Computed values

crystal	symmetry	case	method	remark	result	lab value
lithium vanadium oxide (LiVO3)	No. 8	-	DFT (r2SCAN)	-	energy of formation -2.5 eV per atom	-
vanadium telluride (VTe2)	No. 164	at the lattice parameters of SnTe2	r²SCAN+SOC	-	net moment 0.6 μB per atom	-
ZrBa6Se5S3	No. 42	-	DFT (PBEsol)	-	volume 34 Å³ per atom	-
HfGa2Al	I4/mmm	on the lattice of TaGa2Al	r²SCAN+SOC	-	density of states within about 0.2 eV of the Fermi level 0.252 states/eV per atom; mean Fermi velocity 7.755 10⁵ m/s	-
CaAg2Sn2	Fmmm	-	hybrid DFT (HSE06)	-	theoretical band gap 0.0 eV	-
aluminum oxide (Al2O3)	No. 194	at a pressure of 8 GPa	DFT (r2SCAN)	-	lattice constant a 2.978 Å; lattice constant c 11.37 Å; density 3.877 g/cm³; mean distance to the nearest neighbour 1.844 Å; shortest distance from Al to its first shell of neighbours 1.720 Å; longest distance from Al to its first shell of neighbours 1.955 Å	Al2O3 (χ, P63/mmc) at ambient pressure: a = 5.63 Å, density 3.35 g/cm³
barium lanthanum ruthenium oxide (BaLaRuO4)	No. 107	-	DFT (PBEsol)	-	energy of formation -2.4 eV per atom	-
Lu2Ac2TeS5	No. 38	-	DFT (PBEsol)	-	highest zone-centre vibration of the computed cell 330.9 cm⁻¹; energy of mixing from AcLuS3 and AcLuTe3 in the Cmcm structure 58.03 meV/atom	-
tin lead yttrium iodide (SnPbYI7)	No. 8	-	hybrid DFT (HSE06)	-	theoretical smallest direct gap 2.775 eV	-
Au2KCs3AsP	No. 6	biaxially strained by +1% in the (001) plane	DD-r²SCANH	-	theoretical smallest direct gap 1.892 eV	-
RbSrCO3F	P-6m2	+2% biaxial strain in the (10-10) plane	PET-OMAD-S (machine-learned potential)	-	volume 17 Å³ per atom	unstrained RbSrCO3F (P-6m2): volume 16.65 Å³/atom (293 K, diffraction)
lanthanum iron germanide (LaFeGe3)	No. 107	biaxially strained by -1.5% in the (001) plane	DFT (r2SCAN)	-	lattice constant a 4.275 Å; lattice constant c 10.08 Å; density 7.441 g/cm³; mean distance to the nearest neighbour 2.452 Å; shortest distance from La to its first shell of neighbours 3.079 Å; longest distance from La to its first shell of neighbours 3.457 Å	unstrained LaFeGe3 (I4mm): a = 4.368, c = 9.985 Å (powder X-ray diffraction)
WVCN	No. 156	-	r²SCAN+SOC	-	volume 10 Å³ per atom	-
lead zirconium tin oxide (Pb3Zr2SnO9)	No. 156	-	DFT (r2SCAN)	-	mean electron mass 0.37 electron masses	-
BeZn4S3Te2	R3m	+2% biaxial strain in the (10-10) plane	hybrid DFT (HSE06)	-	lowest optical phonon at the zone centre (negative if imaginary) 36.24 cm⁻¹	-
MgBaC2O6	No. 148	-	DFT (PBEsol)	-	bulk modulus 74 GPa	MgBaC2O6 (R-3c): bulk modulus 66.2 GPa (single crystal, single-crystal X-ray diffraction in a diamond-anvil cell)
Hg3CdSeTe3	Pmm2	-	r²SCAN+SOC	-	theoretical band gap 0.0 eV	-
silver bismuth gallium selenide (Ag2BiGaSe4)	No. 82	-	PBE0	without LO-TO splitting	top optical phonon 225 cm⁻¹	-
La4Se3SCl4	No. 6	-	PET-OMat-S (machine-learned potential)	-	volume 25 Å³ per atom	-
gold copper indium sulfide (AuCuIn2S4)	No. 82	-	DFT (r2SCAN)	-	density 5.674 g/cm³; mean distance to the nearest neighbour 2.380 Å; lattice constant a 5.638 Å; lattice constant c 11.39 Å; mean distance from the S site to its 4 nearest neighbours 2.452 Å	-
CdMgGe2P4	No. 82	-	DFT (r2SCAN)	-	density 3.793 g/cm³; mean distance to the nearest neighbour 2.387 Å; lattice constant a 5.756 Å; lattice constant c 10.72 Å; mean distance from Mg to its 4 nearest neighbours 2.529 Å; mean distance from Cd to its 4 nearest neighbours 2.571 Å	-
wurtzite InP	-	biaxially strained by -2.4% in the (11-20) plane	DFT (r2SCAN)	-	strain normal to the (11-20) plane 1.938 %	-
Mo3Se4TeS	Cm	-	r²SCAN+rVV10	doubtful: the gap is so narrow that the bands may be inverted	hole mass (harmonic mean over directions) 0.751 m_e	-
cobalt silicide (Co3Si)	No. 221	biaxially strained by +1.5% in the (111) plane	PBEsol+DMFT	-	largest lasting moment of a d shell in the paramagnet 0.472 μB; largest instantaneous moment of a d shell 1.491 μB; mass enhancement of the quasiparticles 1.821	-
lithium strontium arsenide (LiSrAs)	No. 194	-	DFT-LDA	-	volume 22 Å³ per atom	LiSrAs (Pnma): volume 23.13 Å³/atom (295 K, diffraction)
Ag-In compound AgIn	No. 194	-	DFT (r2SCAN)	-	resistivity times mean free path, ρλ (in the basal plane) 8.641 10⁻¹⁶ Ω m²; resistivity times mean free path, ρλ (along c) 9.860 10⁻¹⁶ Ω m²	-
Sc4AsSb2Bi	P2/m	-	PET-MAD-S 1.6 (machine-learned potential)	-	volume 25 Å³ per atom	-
Hf3C2N	No. 164	+3.6% shear, axes [0001] and [1-100]	vdW-DF-C09	-	theoretical band gap 0.0 eV	-
Sr-Pd-Pt-Cd compound Sr2PdPtCd6	No. 38	-	optB88-vdW	-	theoretical band gap 0.0 eV	-
La2AsSb	No. 166	-	DFT (r2SCAN)	-	density of states within about 0.4 eV of the Fermi level 0.121 states/eV per atom	-
Ga3BN3As	P3m1	-	DFT (PBEsol)	-	energy of formation -0.2 eV per atom	-
francium thallium indium iodide (Fr2TlInI6)	No. 225	-	DFT (PBEsol)	-	bulk modulus 15 GPa	-